First-principles data

Q: What does r2SCAN meta-GGA give for V2B5 (R-3m) (no spin)?
A: The mean atomic volume is 7.8 Å3/atom.

Task: estimate the r2SCAN meta-GGA result for tetragonal W₃Al (P4/nmm).
Answer: modulus of elasticity in shear 126 GPa and Young's modulus 324 GPa

Task: estimate the r2SCAN meta-GGA result for the (1 0 0) surface of monoclinic Ca₂Sn₃O₈ (C2/m).
Answer: ionization potential (IP) 4.43 eV

Task: estimate the r2SCAN meta-GGA result for orthorhombic CdAlAsTe (Pmn2₁).
Answer: E_f -0.53 eV per atom

Q: What does HSE06 hybrid DFT give for triclinic Mg₇RuMo₁₆O₅₆ (P1) (remark: the magnetic order is undecided)?
A: The net magnetization is 0.03 μB per atom.

Task: estimate the r2SCAN+rVV10 result for rhombohedral B₂O₃ (R3̄).
Answer: mean atomic volume 10.2 Å3/atom
Measurements on B2O3 (P3121) find a volume of 9.05 Å³/atom (diffraction).

Q: What does r2SCAN meta-GGA give for rhombohedral V₁₃S₂₄ (R3̄)?
A: The mean atomic volume is 18.1 Å3/atom.

Q: What does r2SCAN meta-GGA give for the (101̄1) surface of rhombohedral YZr₁₅O₁₂N₁₃ (R3)?
A: The surface formation energy is 1.52 J/m2.

Task: estimate the r2SCAN meta-GGA result for Au5Al6O12 (P2/m).
Answer: mean atomic volume 11.3 Å3/atom

Q: What does r2SCAN meta-GGA give for the (001) surface of Ag2Cd2P3S9 (C2)?
A: The ionization potential (IP) is 6.35 eV.

Task: estimate the r2SCAN meta-GGA result for tetragonal Li₂Ti₂As₂O (I4/mmm).
Answer: mean atomic volume 15.9 Å3/atom

Q: What does r2SCAN meta-GGA give for the (1 0 0) surface of cubic V₃CrC₄ (Pm3̄m)?
A: The surface formation energy is 1.42 J/m2.

Q: What does r2SCAN+U give for orthorhombic Lu₃Bi₅O₁₂ (P2₁2₁2₁)?
A: The E_f is -2.29 eV per atom.

Q: What does r2SCAN meta-GGA give for trigonal AgPdTeO₆ (P3̄1c)?
A: The largest atom-resolved magnetic moment is 0.44 Bohr magnetons, the magnetization is 0.11 T, the absolute DOS spin polarization at EF is 97 % and the energetic preference for ferromagnetism over the lowest-lying alternative ordering is 19 meV per magnetic atom.

Task: estimate the r2SCAN meta-GGA result for monoclinic Sr₂Pa₂O₇ (P2₁).
Answer: B0 80 GPa

Q: What does RPA on RPBE's orbitals, for r2SCAN's lowest face give for tetragonal Nb₃Bi (P4/nmm)?
A: The γ_RPA is 0.25 J/m2.

Task: estimate the r2SCAN meta-GGA result for triclinic LaLu(BO₃)₂ (P1̄).
Answer: net magnetization 0.00 μB per atom

Task: estimate the r2SCAN+U result for monoclinic Cu₂Mg₂₂MnO₂₈ (C2/m) (remark: the magnetic order is undecided).
Answer: net magnetization 0.00 μB per atom

Q: What does r2SCAN meta-GGA give for hexagonal ScRhGe (P6̄2m)?
A: The D_calc is 7.41 g/cc, the energy relative to competing phases is 91 meV/atom, the cohesive energy per atom is 5.41 eV per atom and the electronic density of states at the Fermi level N(EF) is 0.47 per eV per atom.

Q: What does r2SCAN meta-GGA give for helium in an interstitial position in anatase-type ZrO₂?
A: The single-atom helium binding energy in the host is -0.76 eV, the relaxation volume of one He interstitial is 1.2 Å³ and the He-induced change in net cell magnetic moment (one atom added) is 0.00 Bohr magnetons.

Q: What does r2SCAN meta-GGA give for tetragonal Ba₂NiO₄ (I4/mmm)?
A: The elongation of the equilibrium crystal shape is 1, the ECS flatness is 1.88, the surface area fraction of the dominant form on the equilibrium crystal shape is 50 %, the Wulff-shape surface energy Σγ_hkl A_hkl/ΣA_hkl is 0.52 J/m2 and the energy of formation for a particle 5 nanometres in size is -2.016 eV per atom.

Task: estimate the r2SCAN meta-GGA result for monoclinic NaAg₃O₄ (P2₁/c).
Answer: mass of O₂ liberated in step 1 per unit mass of starting material 7.8 %

Task: estimate the r2SCAN+U result for triclinic Ba₃CuV₄(PO₄)₈ (P1).
Answer: mean atomic volume 13.6 Å3/atom

Task: estimate the r2SCAN meta-GGA result for cubic Ca₃SnS₄ (Pm3̄m).
Answer: B0 61 GPa

Q: What does r2SCAN meta-GGA give for CeMoO4Cl (C2/m) (remark: the magnetic order is undecided)?
A: The net magnetization is 0.00 μB per atom.

Task: estimate the r2SCAN+rVV10 result for Cu(N2)(AsF6) (Pnma) (no spin).
Answer: mean atomic volume 13.7 Å3/atom

Q: What does r2SCAN+U give for ordered spinel LiFe₅O₈?
A: The largest atom-resolved magnetic moment is 3.92 Bohr magnetons, the magnetization is 0.40 T and the energetic preference for ferromagnetism over the lowest-lying alternative ordering is -265 meV per magnetic atom.
As measured, it has a saturation magnetisation of 0.39 T (saturation).

Q: What does HSE06 hybrid DFT give for Y6GeTe5 (P-3m1)?
A: The calculated VBM–CBM gap is 0.00 eV.

Task: estimate the r2SCAN+rVV10 result for a neutral Cd vacancy in Cd7I12 (P2/m) (Cd-rich).
Answer: E_f 0.78 eV

Q: What does r2SCAN meta-GGA give for the (211) surface of Cd3(BO3)2 (Pnnm)?
A: The surface formation energy is 0.82 J/m2.

Task: estimate the r2SCAN+rVV10 result for the (11-22) surface of Pr2RuI2 (P-3m1) (remark: perhaps lowered by a distortion).
Answer: surface formation energy 0.18 J/m2

Q: What does r2SCAN meta-GGA give for Fe3PtB2 (P-1)?
A: The D_calc is 10.48 g/cc, the energy relative to competing phases is 72 meV/atom, the cohesive energy per atom is 5.55 eV per atom and the electronic density of states at the Fermi level N(EF) is 0.48 per eV per atom.